{"formula": "Ga8As7P", "sg": "F-43m", "xc": "HSE", "computed Eg (with SOC) [eV]": 1.32, "ρ_calc [g/cm^3]": 5.11, "decomposition energy ΔEd (compound minus competing phases) [meV/atom]": 4}
{"formula": "Zn8Te7S", "sg": "P-42m", "xc": "HSE", "computed Eg (with SOC) [eV]": 1.94}
{"formula": "Ba4Bi2O", "sg": "I4/mmm", "case": "gap: HSE06, wavelength: 589, thickness: 500", "xc": "HSE06 (with r²SCAN's spin-orbit coupling added)", "computed Eg (with SOC) [eV]": 0.54, "computed Eg^dir − Eg (with SOC) [eV]": 0.00}
{"formula": "4H-SrMnO3", "sg": "P63/mmc", "measured": "SrMnO3 (4H hexagonal perovskite, P63/mmc): band gap 2.5 eV (film, UV-Vis transmission)", "xc": "r²SCAN+U", "computed Eg (with SOC) [eV]": 2.33}